Simulation summary

## AgCd2GaSe4 (#8), neutral missing Se atom (next to 1 Ag and 3 Cd), calculated in a cell of 32 atoms
HSE06 results
calculated largest gap near E_F: 0.976 eV
calculated energy separation between the highest filled and lowest empty states: 0.976 eV
measured: undoped AgCd2GaSe4 (Pmn21): band gap = 1.7 eV (293 K, optical absorption edge)

## In2Al2NP3 (#25), As atom occupying a P lattice site (site 1 of 2), substituted fraction x = 1/12
PBE0 results
calculated largest gap near E_F: 1.416 eV
calculated energy separation between the highest filled and lowest empty states: 1.416 eV

## ordered Sn0.0625Ge0.9375 (#38)
HSE06 results
calculated largest gap near E_F: 0.503 eV
calculated energy separation between the highest filled and lowest empty states: 0.503 eV

## CaB2O4 (#1), neutral missing O atom (site 4 of 4), calculated in a cell of 28 atoms
HSE06 results
calculated largest gap near E_F: 5.219 eV
calculated energy separation between the highest filled and lowest empty states: 5.219 eV

## Ta2O5 (#59), Si atom occupying an O lattice site (site 1 of 3), Si doping level: 5%
r2SCAN+rVV10 results
calculated largest gap near E_F: 1.273 eV
calculated energy separation between the highest filled and lowest empty states: 0.573 eV
measured: undoped Ta2O5 (phase not stated): band gap = 3.9 eV

## ZrMo2O8 (C2/c), W substituting for Mo, 1 in 8
HSE06 results
remark: doubtful: the cell isn't fully relaxed
calculated largest gap near E_F: 4.454 eV
calculated energy separation between the highest filled and lowest empty states: 4.454 eV

## ilmenite-type NiTiO3, Pd atom occupying a Ni lattice site, substituted fraction x = 1/8
r2SCAN results
remark: not the ground state
calculated largest gap near E_F: 1.305 eV
calculated energy separation between the highest filled and lowest empty states: 1.305 eV

## ordered In0.625Al0.375Sb (#6), neutral missing In atom (site 3 of 5), calculated in a cell of 32 atoms
OFR2 results
calculated largest gap near E_F: 0.347 eV
calculated energy separation between the highest filled and lowest empty states: 0.000 eV

## In3Al2AsSb4 (I-4m2), S substituting for As, 1 in 5
r2SCAN+D3(BJ)-ATM results
calculated largest gap near E_F: 0.319 eV
calculated energy separation between the highest filled and lowest empty states: 0.000 eV

## ordered Sn0.5Si2.5N4 (#6)
evGW0@PBEsol results
calculated largest gap near E_F: 4.967 eV
calculated energy separation between the highest filled and lowest empty states: 4.967 eV

## M-type LuTaO4, Li atom occupying a Ta lattice site, substituted fraction x = 1/4
r2SCAN results
calculated largest gap near E_F: 3.132 eV
calculated energy separation between the highest filled and lowest empty states: 0.845 eV

## ZrSnS3Se (#156), Pb atom occupying a Sn lattice site (site 1 of 2), substituted fraction x = 1/6
HSE06+D3(BJ) results
calculated largest gap near E_F: 0.919 eV
calculated energy separation between the highest filled and lowest empty states: 0.919 eV

## hexagonal CsAlF4 (P-62m), Sn substituting for Al, 1 in 6
HSEsol results
calculated largest gap near E_F: 4.316 eV
calculated energy separation between the highest filled and lowest empty states: 1.773 eV
total magnetic moment per cell: 1 μB
highest spin magnetic moment among all atomic sites: 0.502 μB

## scheelite-type YVO4
MS2 results
calculated largest gap near E_F: 3.126 eV
calculated energy separation between the highest filled and lowest empty states: 3.126 eV
measured: YVO4 (I41/amd): optical gap = 4.0 eV (absorption edge, approximate)

## PbBrI (#166)
LDA results
calculated largest gap near E_F: 1.853 eV
calculated energy separation between the highest filled and lowest empty states: 1.853 eV

## ordered In0.25Ga0.75P0.5As0.5 (#25), neutral H in an interstitial position, calculated in a cell of 32 atoms
AM05 results
calculated largest gap near E_F: 0.641 eV
calculated energy separation between the highest filled and lowest empty states: 0.000 eV

## In4AlP3As2 (Imm2), neutral Al-on-As antisite, 30-atom cell
r2SCAN results
calculated largest gap near E_F: 0.378 eV
calculated energy separation between the highest filled and lowest empty states: 0.000 eV

## CaFeOSe (Pnma), neutral Fe vacancy, 32-atom cell
r2SCAN results
calculated largest gap near E_F: 0.353 eV
calculated energy separation between the highest filled and lowest empty states: 0.283 eV
measured: CaFeOSe (Pnma): optical gap = 1.83 eV (taking the gap as indirect, at room temperature, by optical absorption, on a single crystal)

## Ga7NiSb8 (#115), pair in the far arrangement
HSE06 results
calculated largest gap near E_F: 0.294 eV
calculated energy separation between the highest filled and lowest empty states: 0.000 eV

## Cs2ThBrI5 (#107), Rb atom occupying a Cs lattice site, substituted fraction x = 1/8
mTASK results
calculated largest gap near E_F: 4.211 eV
calculated energy separation between the highest filled and lowest empty states: 4.211 eV

## BaLaAlS4 (#11), Sn atom occupying an Al lattice site, substituted fraction x = 1/4
HSE06 results
calculated largest gap near E_F: 1.644 eV
calculated energy separation between the highest filled and lowest empty states: 0.682 eV
total magnetic moment per cell: 1 μB
highest spin magnetic moment among all atomic sites: 0.178 μB

## ZrNb3O6 (#148), vanadium atom occupying a Nb lattice site, substituted fraction x = 1/12
HSE06 results
calculated largest gap near E_F: 1.969 eV
calculated energy separation between the highest filled and lowest empty states: 1.969 eV

## ordered In0.625Al0.375N (#6)
HSE06 results
calculated largest gap near E_F: 1.917 eV
calculated energy separation between the highest filled and lowest empty states: 1.917 eV

## Ba3V2O8 (R-3m), Zr substituting for V, 1 in 4
r2SCAN results
calculated largest gap near E_F: 3.055 eV
calculated energy separation between the highest filled and lowest empty states: 0.737 eV
measured: undoped Ba3V2O8 (R-3m): band gap = 3.57 eV (powder, UV-vis diffuse reflectance)

## GaAl6P2As5 (R3m), neutral As vacancy (site 1 of 5), 42-atom cell
r2SCAN results
remark: doubtful: the moment doesn't fit the electron count, so bands are partly filled on this k-mesh
calculated largest gap near E_F: 0.514 eV
calculated energy separation between the highest filled and lowest empty states: 0.000 eV

## Zn4P6N12Se (I-43m), As substituting for N, 1 in 24
HSE06 results
calculated largest gap near E_F: 4.203 eV
calculated energy separation between the highest filled and lowest empty states: 4.203 eV

## NiAs-type MgTe, Si atom occupying a Mg lattice site, Si doping level: 4.17%
HSE06 results
calculated largest gap near E_F: 1.479 eV
calculated energy separation between the highest filled and lowest empty states: 1.479 eV
measured: undoped MgTe (phase not stated): band gap = 3.5 eV (approximate value)

## ordered La2Hf0.5Zr0.5O5 (#38)
HSE06 results
calculated largest gap near E_F: 5.117 eV
calculated energy separation between the highest filled and lowest empty states: 5.117 eV

## ordered Ge0.625Si0.375 (#38), Ga atom occupying a Ge lattice site (site 3 of 4), substituted fraction x = 1/20
HSE06 results
remark: doubtful: the cell isn't fully relaxed
calculated largest gap near E_F: 0.474 eV
calculated energy separation between the highest filled and lowest empty states: 0.000 eV

## Cd4HgS2Se3 (Cm), neutral Se vacancy (next to 3 Cd and 1 Hg), 30-atom cell
AM05 results
calculated largest gap near E_F: 0.296 eV
calculated energy separation between the highest filled and lowest empty states: 0.296 eV

## Rb2FeI4 (P21), Te substituting for I (site 1 of 4), 1 in 16
HSE06 results
calculated largest gap near E_F: 2.345 eV
calculated energy separation between the highest filled and lowest empty states: 2.345 eV
total magnetic moment per cell: 17 μB
highest spin magnetic moment among all atomic sites: 3.822 μB

## Rb2MgMnF6 (Fm-3m)
MS-PBEl results
calculated largest gap near E_F: 3.969 eV
calculated energy separation between the highest filled and lowest empty states: 3.969 eV